Simulation summary

* BiLuLi₂Te₄ [P2/m]: PET-MAD-S 1.6 (machine-learned potential) (remark: without LO-TO splitting) highest phonon wavenumber at q = 0 (without LO–TO splitting) 192 cm^-1
* Sc₂Te [P4/nmm]: AM05 enthalpy of formation -0.75 eV/atom
* ScBr2I [C2/m]: LDA CBM effective mass 0.96 m_0
* GaLuAg₂Se₄ [I4̄]: r²SCAN volume per atom 27.1 Å³/atom
* NbTaSr₂F₁₄ [Pm]: SevenNet-0+D3(BJ) (machine-learned potential) volume per atom 13.5 Å³/atom
* Al₂InN₃ [I4̄m2], -1.5% uniaxial strain parallel to [110]: PET-MAD-S 1.6 (machine-learned potential) volume per atom 11.9 Å³/atom
* CdZn2HgSeTe3 [Cm]: HSE volume per atom 30.5 Å³/atom
* Al₂SrC₂ [P3̄m1]: r²SCAN volume per atom 14.1 Å³/atom
* ZnMg₅O₆ [P6̄m2], pressure: 4 GPa: PBEsol0 calculated direct gap Eg,dir 5.374 eV
* ZnPt₂ScCa [I4̄m2]: SevenNet-0 (machine-learned potential) volume per atom 20.5 Å³/atom
* PbCuGeAs₃ [P1]: BEEF-vdW mean density of states in a window of roughly ±0.4 eV centred on EF 0.207 states/eV per atom
* CuCaF₆ [R3̄]: r²SCAN total magnetic moment per atom 0.12 μ_B/atom
* Mg₂BaSb₂ [I4/mmm]: GGA-PBEsol enthalpy of formation -0.75 eV/atom
* Nb₃Ta₂Zr [P4/mmm]: SevenNet-0 (machine-learned potential) volume per atom 19.0 Å³/atom
* Bi2P2Te4I3Br [Cm]: GW (G0W0@r2SCAN) calculated band gap 1.07 eV
* VSi₂ [Fddd], -1.5% biaxial strain parallel to (100): r²SCAN maximum distance from V to its first-shell neighbors 2.652 Å, out-of-plane strain normal to (100) 0.528 %
* NaICl₂ [R3̄m]: HSE03 volume per atom 32.0 Å³/atom
* YAg4In [F-43m]: LDA (remark: doubtful: it includes the strain energy of another functional's geometry) enthalpy of formation -0.27 eV/atom
* PtTe [R3̄m], -1.6% biaxial strain parallel to (0001): rVV10 (remark: without LO-TO splitting) highest phonon wavenumber at q = 0 (without LO–TO splitting) 163 cm^-1; vs observed: PtTe (R-3m): highest zone-centre phonon = 185.1 cm⁻¹ (film, Raman)
* LuSbCl₆ [C2]: HSE06+D3 calculated band gap 4.48 eV
* AgYO [P4/nmm]: GGA-PBEsol volume per atom 17.9 Å³/atom
* SnCuAgTi [F4̄3m], same cell size and shape as TiRhCuSn: SCAN calculated band gap 0.00 eV
* HfZnO₃ [R3c], -0.75% uniaxial strain parallel to [11̄00]: HISS calculated direct gap Eg,dir 6.385 eV
* NbSiAs [P4/nmm], -3% biaxial strain parallel to (110), zero out-of-plane strain: MACE-MPA-0 (machine-learned potential) strain energy Es 46.39 meV/atom, average of the two in-plane principal stresses (tension taken as positive) -16.11 GPa